Simulation summary

* α-WP2, (100)-oriented surface, 7.4 Å film: RPBE (remark: doubtful: it includes the strain energy of another functional's geometry) γ_surf 1.35 J m⁻²
* TaAsO5 (space group P4/nmm), neutral Ta vacancy, 28-atom cell: DFT-PBE total spin magnetic moment of the cell 5 μB, largest local magnetic moment (spin contribution) 1.261 μB
* MoSiC2 (space group P3m1, no. 156), Nb replacing Mo (Nb_Mo), 25% Nb: DFT-PBE density of electronic states g(E) within roughly 0.4 eV on either side of the Fermi level 0.316 states/eV per atom
* Ti4S2Se3Te3 (space group P3m1, no. 156), Sb replacing Te (Sb_Te) (site 3 of 3), 1 in 9: PBE+D3(BJ) density of electronic states g(E) within roughly 0.4 eV on either side of the Fermi level 0.672 states/eV per atom
* romarchite (SnO): DFT (LDA) mean atomic volume 16.9 Å^3/atom; vs experiment: volume 17.48 Å³/atom (diffraction)
* CaSi2, thin (11-20)-oriented layer, about 10 Å thick, with La for the outermost Ca: DFT-PBEsol theoretical energy band gap 0.00 eV
* PbZnTe2 (space group P63mc, no. 186), atomically thin sheet, 3 layers: r²SCAN+D3(BJ) (remark: doubtful) EA 4.04 eV
* rock-salt SrSe (space group Fm-3m): PET-OMAD-S+D3(BJ) (machine-learned potential) mean atomic volume 28.5 Å^3/atom; vs experiment: volume 30.23 Å³/atom (diffraction)
* HfZrRu2 (space group Fm-3m): PET-OMat-S (machine-learned potential) energy of mixing ΔE_mix (reference states: ZrRu and HfRu, both in space group Pm-3m) 1.058 meV/atom
* Mo3Se2S4, neutral missing Se atom (v_Se) in a sheet, 36-atom cell, from the pure elements: vdW-DF2 (remark: doubtful: it includes the strain energy of another functional's geometry) formation energy E_f 1.48 eV
* SrEuSi4 (space group I-4m2): DFT-PBEsol electron spin polarization in an energy window around E_F 72.40 %, largest local magnetic moment (spin contribution) 6.473 μB
* SiSe2 (space group I-42d, no. 122), (110)-oriented surface, 8.5 Å film: HSE06@PBE theoretical minimum direct energy gap 2.828 eV
* CsTlSnCl6 (space group F-43m, no. 216): DFT-PBEsol energy of mixing ΔE_mix (reference states: Tl2SnCl6 and Cs2SnCl6, both in space group Fm-3m) 5.856 meV/atom
* spinel CdIn2O4: DFT (LDA) (remark: doubtful: it includes the strain energy of another functional's geometry) heat of formation -1.74 eV atom⁻¹
* HfFePb (space group P-62m): DFT-PBEsol net magnetization 0.42 Bohr magnetons per atom
* MoAl12 (space group Im-3), neutral Al interstitial, 26-atom cell: DFT-PBE density of electronic states g(E) within roughly 0.4 eV on either side of the Fermi level 0.303 states/eV per atom
* antifluorite Na2O, (111)-oriented surface, 19.2 Å film: MACE-MPA-0 (machine-learned potential) γ_surf 0.30 J m⁻²
* BaSr3Mg2P3Cl3 (space group Cm, no. 8): SevenNet-0 (machine-learned potential) mean atomic volume 30.4 Å^3/atom
* In2SeS (space group R3m): PBE+D3(BJ) heat of formation -0.53 eV atom⁻¹
* Y2O3 (space group R-3c, no. 167), (0001)-oriented surface, 7.6 Å film: PW91 VBM depth below vacuum 4.03 eV
* wurtzite InAs, (10-10)-oriented surface, 11.2 Å film: WC VBM depth below vacuum 4.86 eV; vs experiment: InAs (F-43m): ionisation energy 5.3 eV (photoemission threshold)
* HfTiS2Se2 (space group P3m1), P substituting for Se (next to 3 Hf), 1 in 8: r²SCAN+D3(BJ) lattice constant a 3.582 Å, unit-cell parameter c 11.66 Å, average distance from the dopant site to its 3 nearest neighbors 2.542 Å, change in cell volume per atom -2.476 %
* Pb4SO3, atomically thin sheet: DFT-PBE (remark: doubtful) lattice constant a 6.117 Å
* alpha-Ti (space group P63/mmc, no. 194), (11-20)-oriented surface, 4.4 Å film: DFT-PBE density of electronic states g(E) within roughly 0.2 eV on either side of the Fermi level 1.876 states/eV per atom
* sinoite (Si2N2O), (110)-oriented surface, 14.1 Å film: DFT-PBE VBM depth below vacuum 6.94 eV
* Zn2SnGeN4 (space group Pc, no. 7): DFT-PBE avg. distance from Zn to its 4 NNs 2.074 Å
* CaZn2Sb2, thin (10-11)-oriented layer, about 14 Å thick, with Sn for the outermost Zn: DFT-r2SCAN theoretical energy band gap 0.66 eV
* Zn2PBr (space group R3m, no. 160), neutral missing Br atom (v_Br), 28-atom cell, from the pure elements: DFT-PBEsol formation energy E_f 2.63 eV
* TaSiC2 (space group P3m1, no. 156), neutral missing Si atom (v_Si) (site 4 of 4), 48-atom cell, from the pure elements: DFT (LDA) (remark: doubtful: it includes the strain energy of another functional's geometry) formation energy E_f 7.32 eV
* Cs2SiF6 (space group Fm-3m, no. 225), (110)-oriented surface, 6.3 Å film: HSE06@PBE VBM depth below vacuum 9.46 eV
* FeCo5 (space group Cm), Ru substituting for Co (site 6 of 10), 10% Ru: DFT-PBEsol lattice constant a 12.88 Å, lattice parameter b 2.491 Å, unit-cell parameter c 9.103 Å, average distance from the dopant site to its 12 nearest neighbors 2.496 Å
* Cu2InAlO4 (space group C2/m, no. 12), (010)-oriented surface, 6.2 Å film: WC VBM depth below vacuum 4.94 eV